At the r2SCAN level, tetragonal ScGaAl2P4 [P4/mmm] (+3% biaxial strain in the (001) plane, other dimensions held) shows a N(E) within ~0.2 eV of E_F of 0.264 states/eV per atom and an average in-plane normal stress (+ tensile, − compressive) of 6.165 GPa.
According to revTPSS, tetragonal NiPt3Si4 [I4mm] (remark: doubtful: it includes the strain energy of another functional's geometry) has a heat of formation of -0.60 eV per atom.
At the WC level, orthorhombic CuGaS2 [Ama2] shows a total energy with respect to the I-42d-ordered phase of 45.99 meV atom⁻¹.
According to PBEsol, orthorhombic MgZnHgTe3 [Imm2] (-2% biaxial strain in the (001) plane) has an average electron effective mass of 0.07 m₀.
According to PBEsol, Ga4Al3P3As4 [R3m] has a theoretical energy band gap of 0.89 eV.
According to PBEsol, rock-salt LaAs [Fm-3m] (at 1 GPa) has an average volume per atom of 28.2 A^3/atom. Experiment gives LaAs (Fm-3m) at ambient pressure a volume of 29.09 Å³/atom (diffraction).
According to PET-OMat-S (machine-learned potential), Ga4Sb3P [P-43m] has an average volume per atom of 27.6 A^3/atom.
At the GFN1-xTB (tight binding) level, B1 GeC (+3% biaxial strain in the (001) plane) shows a N(E) within ~0.2 eV of E_F of 0.502 states/eV per atom, a mean Fermi speed of 5.536 10⁵ m/s, an E_strained − E_unstrained of 17.61 meV atom⁻¹ and an average in-plane normal stress (+ tensile, − compressive) of 8.891 GPa.
At the SevenNet-l3i5 (machine-learned potential) level, monoclinic CoNiAu2Sn4 [C2/m] (-1.5% biaxial strain in the (001) plane) shows an E_strained − E_unstrained of 2.581 meV atom⁻¹ and an average in-plane normal stress (+ tensile, − compressive) of -1.383 GPa.
At the TPSS level, hcp Mg [P63/mmc] (remark: doubtful) shows a mean Fermi speed of 8.883 10⁵ m/s.
At the HSE06@PBE level, monoclinic In3Ga5N8 [Pm] (+1% biaxial strain in the (001) plane) shows a theoretical energy band gap of 1.84 eV.
At the PBE level, monoclinic Mg3As2O8 [P21/c] shows a heat of formation of -2.04 eV per atom. As measured, Mg3As2O8 (phase not stated) has a formation enthalpy of -3091.3 kJ/mol (298 K).
According to PBE, a two-dimensional crystal of CoSb2Te4 has a lattice parameter a of 4.116 Å, an avg. NN distance r_NN of 2.848 Å, a vertical height h between the lowest and highest atoms of 10.46 Å, a minimum first-shell distance around Sb of 2.965 Å and a maximum first-shell Sb–neighbour separation r_max of 3.231 Å.
According to r2SCAN+rVV10, monoclinic Ni2AgCu3 [Pm] (remark: doubtful: it includes the strain energy of another functional's geometry) has a heat of formation of 0.13 eV per atom.
According to GW (G0W0 from PBE), wurtzite BeSe has a theoretical smallest direct gap of 5.376 eV. In the lab, BeSe (zincblende, F-43m) shows a smallest direct gap of 5.5 eV (direct gap at zone centre).
At the rev-vdW-DF2 level, SnSiS2Se2 [P2/m] (on the lattice of SnGeS2Se2) shows a lowest optical phonon frequency at Γ (imaginary shown as negative) of 89.45 cm^-1.